Computed values

tin(II) oxide(0 0 1) in #64
functional: band alignment in G0W0 (on r2SCAN's bands)
IP (G0W0, most stable surface): 5.94 eV
EA (G0W0): 3.57 eV
expt.: SnO (P4/nmm): ionisation energy = 4.65 eV (film, p-type, measured in air, photoelectron spectroscopy in air), electron affinity = 3.8 eV (printed film about 4 nm thick, UPS)

NaBa15Sn8Te24 in #1
functional: HSEsol
calculated band gap: 0.0 eV

BaAu2S2 in I41/amd
functional: DFT-HSE06
calculated minimum vertical gap between the valence and conduction bands: 2.50 eV
calculated band gap with SOC: 2.36 eV
expt.: optical gap = 2.49 eV (at an unstated temperature)

Hf2AsTe2 in #166
functional: r2SCAN+rVV10
volume per atom: 26 A^3/atom

TaMo7 in #71
functional: DFT-r2SCAN
ΔE_H* (r2SCAN): -0.99 eV
ΔE_S* (r2SCAN): -3.31 eV
r²SCAN adsorption energy difference ΔE_H* − ΔE_S*: 2.32 eV

Ta31Bi in #225, NSP calculation
functional: DFT-r2SCAN
volumetric mass density: 16.55 g cm⁻³
energy of cohesion: 7.75 eV per atom
N(E_F): 1.094 per eV per atom

ZnSiBi2 in I-42d, (114) surface
functional: DFT-r2SCAN
surface formation energy: 0.5 J/m2

platinum in #221, NSP calculation
functional: DFT-r2SCAN
volume per atom: 16 A^3/atom
expt.: Pt (Fm-3m): volume = 15.08 Å³/atom (diffraction)